Computed values

compound & space group & case & method & remark & computed electronic band gap [eV] & measured \\
\hline
cubic TmPdSb & F$\bar{4}$3m & - & PBEsol & - & 0.0 & band gap 0.09 eV (single crystal, Arrhenius fit of resistivity) \\
SnAt2 & - & sheet & LDA+SOC & - & 1.0 & - \\
tetragonal RuInSn & P4/mbm & SL with (m, n) = (1, 1) & LDA & - & 0.0 & - \\
Cs2LaScCd2S6 & Amm2 & 2 + 2 superlattice & HSE12s & - & 3.4 & - \\
cubic FeCoRuGe & F$\bar{4}$3m & SL with (m, n) = (1, 1) & HISS & - & 0.0 & - \\
orthorhombic Y$_4$PdPtAl$_2$ & Pmm2 & SL with (m, n) = (1, 1) & r2SCAN & - & 0.0 & - \\
CrMnO4 & Cmcm & - & r2SCAN & not the ground state & 0.0 & - \\
SrCaMgH6 & P3m1 & 1 + 1 superlattice & rSCAN & - & 2.8 & - \\
trigonal SnPbTe$_2$ & P$\bar{3}$m1 & SL with (m, n) = (1, 1) & HSE06 & - & 0.0 & - \\
NiAs-type IrSn & P63/mmc & - & SOGGA & - & 0.0 & - \\
rhombohedral CoPdMn$_2$ & R$\bar{3}$m & - & HSE06 & - & 0.0 & - \\
tetragonal Sc$_2$SeSF$_2$ & P4mm & SL with (m, n) = (1, 1) & HSE06 & - & 1.5 & - \\
Te2Se & - & sheet, two layers, parallel, Te over Se & r2SCAN+D3(BJ) & - & 0.4 & - \\
monoclinic ordered Hf$_{0.5}$Ti$_{0.5}$W$_2$N & P2$_1$/m & SL with (m, n) = (2, 2) & HSEsol & - & 0.0 & - \\
cubic Gd$_3$InO & Pm$\bar{3}$m & - & PBEsol & - & 0.0 & - \\
hexagonal YNi$_2$Sb & P6$_3$/mmc & - & PBEsol+DMFT & - & 0.0 & - \\